DFT results

PBE+D3 gives the (11-20) face of wurtzite gallium antimonide (P63mc, No. 186) (12.8 Å thick layer) a calculated band gap of 0.72 eV. As measured, GaSb (P63mc) has a band gap of 0.84 eV (nanostructure, monochromated valence EELS onset).
PBE gives the (001) face of scheelite-type lead molybdate (9.0 Å thick layer) a calculated band gap of 2.44 eV.
AM05 gives NbMoGe2Si2 (P1, No. 1) a calculated band gap of 0.00 eV.
PBE predicts that AuCuSb2 (P-3m1) has a calculated band gap of 0.00 eV.
RPBE gives MgZnSi2O6 (R3, No. 146) a calculated band gap of 4.50 eV.
PBEsol gives KNbO3 (potassium niobate) (R-3, No. 148) a calculated band gap of 3.95 eV.
PBEsol predicts that GeSi3 (Pmn21, No. 31) has a calculated band gap of 0.44 eV.
PBEsol predicts that the (11-20) face of Tl3AsSe3 (thallium arsenic selenide) (R3m, No. 160) (14.6 Å thick layer) has a calculated band gap of 0.82 eV. Experimentally, bulk Tl3AsSe3 (R3m) has a band gap of 1.3 eV.
RPBE predicts that the (11-20) surface of NaFeO2 (R-3m) (7.1 Å film) has a calculated band gap of 0.00 eV.
HSE06@PBE gives a two-dimensional (2D) nanosheet of GaTe (gallium telluride) (R3m, No. 160) (1-layer slab) a calculated band gap of 2.08 eV. Experiment gives GaTe (C2/m) a band gap of 1.67 eV (nanostructure, 4 layers, room-temperature photoluminescence peak).
PBEsol gives the Nb-V compound NbV (Cmmm, No. 65) a calculated band gap of 0.00 eV.
PBE0 predicts that ScAlSi2O7 (C2, No. 5) has a calculated band gap of 7.33 eV.
PW91 gives Al3InP2As2 (Pm) a calculated band gap of 1.13 eV.
PBEsol predicts that YFe2Si2 (yttrium iron silicide) (I4/mmm, No. 139) has a calculated band gap of 0.00 eV.
HSE06 predicts that the (100) face of Al5As4Sb (I-4m2, No. 119) (8.2 Å thick layer) has a calculated band gap of 1.42 eV.
HSEsol predicts that the (11-20) surface of HgCdSe2 (P3m1) (4.4 Å film) has a calculated band gap of 2.51 eV.